Calculated properties

| formula | symmetry | system | theory | remark | result | lab value |
|---|---|---|---|---|---|---|
| 21H-carborundum | P3m1 | +3% biaxial strain in the (0001) plane | DD-RSH-CAM | - | calculated Eg^dir 3.881 eV | unstrained SiC (cubic, F-43m): smallest direct gap = 6.0 eV (300 K) |
| Mg5PrLu2 | I4/mmm | - | PET-OMat-S (machine-learned potential) | - | volume per atom 26.1 A^3/atom | - |
| monoclinic La₄AgAuSi₄ | Cm | - | BEEF-vdW | - | density of states within about 0.2 eV of the Fermi energy 0.643 states/eV per atom | - |
| monoclinic ordered In₀.₆Al₀.₄Sb | C2/m | - | DFT-r2SCAN | - | density of states within about 0.2 eV of the Fermi energy 0.546 states/eV per atom | - |
| V | Pm-3n | - | OFR2 | - | density of states within about 0.2 eV of the Fermi energy 1.244 states/eV per atom | - |
| tetragonal Ca₂FeO₃Cl | P4/nmm | - | optB88-vdW | - | density of states within about 0.4 eV of the Fermi energy 0.384 states/eV per atom; near-EF spin polarization -71.38 %; largest single-site spin moment (m_max) 3.475 μB | ordered moment = 3.89 μB (for Fe, 4 K, neutron powder diffraction) |
| tetragonal CoPt₂ | I4/mmm | +2% biaxial strain in the (001) plane | MEAM (force field) | - | strain energy per atom 9.246 meV atom⁻¹; mean in-plane stress (negative in compression) 5.146 GPa | - |
| rhombohedral Ta₅C₃Sb₂ | R3̄m | - | PET-OMat-S (machine-learned potential) | without LO-TO splitting | top zone-centre optical mode 647 cm^-1 | - |
| cubic ScAgLi₂ | Fm3̄m | on the lattice of ScAgZn2 | WC | - | density of states within about 0.2 eV of the Fermi energy 1.279 states/eV per atom; avg. Fermi velocity vF 2.620 10⁵ m/s | - |
| orthorhombic CO₂ (carbon dioxide) | Pbcn | at 3 GPa | CHGNet 0.3.0+D3(BJ) (machine-learned potential) | - | lowest q = 0 optical phonon frequency ν_opt (minus sign if imaginary) 32.40 cm^-1 | - |
| triclinic C₆H₁₂AgN₂O₈ | P1̄ | at 8 GPa | HSE06+D3(BJ) | - | volume per atom 7.3 A^3/atom | - |
| rhombohedral InGaMgO₄ | R3m | +1.6% biaxial strain in the (0001) plane, other dimensions held | DFT (LDA) | - | electron effective mass m* 0.24 m0 | - |
| RbVP2O8 | C2/m | - | DFT-PBEsol | doubtful | average electronic part of the relative permittivity 4.744; zero-frequency electronic refractive index (directional average) 2.178 | - |
| orthorhombic Se (elemental selenium) | C222₁ | +0.5% uniaxial strain along [100] | r2SCAN+D3(BJ) | doubtful: it relaxed to a cell whose proportions differ from the given one's by over 8% | strain energy per atom -0.087 meV atom⁻¹; uniaxial normal stress (compression negative) 0.194 GPa | - |
| triclinic C₁₂H₁₂Br₂Cl₂CuN₂ | P1̄ | - | rVV10 | - | volume per atom 11.9 A^3/atom | volume = 12.40 Å³/atom (111 K, diffraction) |
| Sc2InGa2N5 | P-1 | P-1 order with 56% unlike pairs | DFT-PBEsol | - | E_f -0.82 eV atom⁻¹ | - |